DFT results

Within r²SCAN+rVV10, cubic Pb<sub>2</sub>CrWO<sub>6</sub> (Fm-3m) (uniaxial strain ε = +1.6% along [110]) is found to have a net magnetic moment μ of 0.2 μB/atom.
hexagonal WCo<sub>3</sub> (P-6m2) was studied in GGA-PBEsol, where its net magnetic moment μ equals 0.9 μB/atom.
CuFeS2 (P-4m2) (on the lattice of CuAlS2) was studied in GGA-PBEsol, where its net magnetic moment μ equals 0.9 μB/atom.
Within DFT-LDA, orthorhombic Sr<sub>2</sub>V<sub>2</sub>O<sub>5</sub> (Pmmm) is found to have a net magnetic moment μ of 0.0 μB/atom.
AuAgCo2In2 (P3m1) was studied in PBEsol+SOC, where its net magnetic moment μ equals 0.3 μB/atom.
orthorhombic EuZnIn (Imm2) (+0.8% (001) biaxial strain) was studied in HSE, where its net magnetic moment μ equals 2.4 μB/atom. Experiment gives unstrained EuZnIn (alloy, Imma) a saturation moment per atom of 2.333 μB (in a saturating field, 5 K, magnetisation).
Within PBE0, tetragonal EuHCl (P4/nmm) (uniaxial strain ε = +0.5% along [110]) is found to have a net magnetic moment μ of 2.3 μB/atom.
tetragonal CrPt<sub>6</sub>Cu (I4/mmm) was studied in BEEF-vdW, where its net magnetic moment μ equals 0.3 μB/atom.
cubic Cu<sub>2</sub>FeAl (Fm-3m) was studied in TM (remark: not the ground state), where its net magnetic moment μ equals 0.7 μB/atom.
trigonal BaFeSbO<sub>6</sub> (P312) (AFM, alternating (0001) planes) was studied in PBEsol+SOC, where its net magnetic moment μ equals 0.0 μB/atom.
trigonal Sn<sub>3</sub>Mn<sub>3</sub>Se<sub>2</sub>Te<sub>4</sub> (P3m1) was studied in GGA-PBEsol, where its net magnetic moment μ equals 1.2 μB/atom.
hexagonal PtNi<sub>5</sub> (P-62m) was studied in LDA (VWN), where its net magnetic moment μ equals 0.6 μB/atom.
Mn6ZnSnN2 (P4/mmm) was studied in GGA-PBEsol, where its net magnetic moment μ equals 0.6 μB/atom.
Within GGA-PBEsol, Cr5NiTe8 (P2/m) (-1.5% biaxial strain in the (001) plane) is found to have a net magnetic moment μ of 1.0 μB/atom.
Within DFT-LDA, monoclinic Mn<sub>2</sub>GeI<sub>6</sub> (C2/m) is found to have a net magnetic moment μ of 1.1 μB/atom.
tetragonal Co<sub>3</sub>Ni<sub>5</sub> (P4/mmm) was studied in r²SCAN, where its net magnetic moment μ equals 1.1 μB/atom.
Within DFT-LDA, orthorhombic SrCuMnGe<sub>2</sub> (F222) (F222 configuration) (remark: not the ground state) is found to have a net magnetic moment μ of 0.5 μB/atom.
monoclinic KRuO<sub>3</sub> (P2<sub>1</sub>/c) was studied in vdW-DF (remark: doubtful: the k-mesh, or the interpolation on it, may be too coarse), where its net magnetic moment μ equals 0.1 μB/atom.
Within WC, tetragonal MoIrCo<sub>3</sub>Ni<sub>3</sub> (P-4m2) is found to have a net magnetic moment μ of 0.4 μB/atom.
Within WC, B2 MnPd (Pm-3m) (-2% (111) biaxial strain) (remark: not the ground state) is found to have a net magnetic moment μ of 2.2 μB/atom.
monoclinic Fe<sub>3</sub>Co<sub>6</sub>Ni<sub>2</sub>Pd<sub>4</sub> (Cm) (Cm ordering, 33% unlike pairs) was studied in r²SCAN, where its net magnetic moment μ equals 1.5 μB/atom.
monoclinic SrCaFeN<sub>2</sub> (C2/m) (uniaxial strain ε = -2.25% along [100]) was studied in AK13, where its net magnetic moment μ equals 0.0 μB/atom.
Within DFT-LDA, cubic LiCu<sub>2</sub>F<sub>4</sub> (Fd-3m) is found to have a net magnetic moment μ of 0.1 μB/atom.
orthorhombic Hf<sub>2</sub>TiCrN<sub>4</sub> (Imma) (Imma ordering, 62% unlike pairs) was studied in HSE, where its net magnetic moment μ equals 0.2 μB/atom.
Within DFT-LDA, cubic Mn<sub>2</sub>CoGe (F-43m) (at 16 gigapascals) is found to have a net magnetic moment μ of 0.7 μB/atom. When Mn2CoGe (F-43m) at ambient pressure is measured, the saturation moment per atom is 0.7475 μB (polycrystal, 5 K, SQUID).
Within GGA-PBEsol, orthorhombic Hf<sub>2</sub>WTiO<sub>8</sub> (C222) is found to have a net magnetic moment μ of 0.1 μB/atom.
Within rev-vdW-DF2, orthorhombic CeBr<sub>3</sub> (Cmcm) is found to have a net magnetic moment μ of 0.2 μB/atom.
tetragonal Ba<sub>2</sub>SrRuSe<sub>6</sub> (I4/m) was studied in mBEEF, where its net magnetic moment μ equals 0.0 μB/atom.
monoclinic RhCuF<sub>6</sub> (Cm) was studied in r²SCAN, where its net magnetic moment μ equals 0.2 μB/atom.
Within r²SCAN+rVV10, monoclinic SnReSe<sub>4</sub> (C2/m) is found to have a net magnetic moment μ of 0.4 μB/atom.
Within HISS, tetragonal Ru<sub>4</sub>CoAu<sub>4</sub> (I4/mmm) ((100) biaxial strain, ε<sub>∥</sub> = -3.6%, ε<sub>⊥</sub> = 0) is found to have a net magnetic moment μ of 1.1 μB/atom.
tetragonal TaMoCo<sub>5</sub>Cu (P4/mmm) was studied in MGGAC, where its net magnetic moment μ equals 0.1 μB/atom.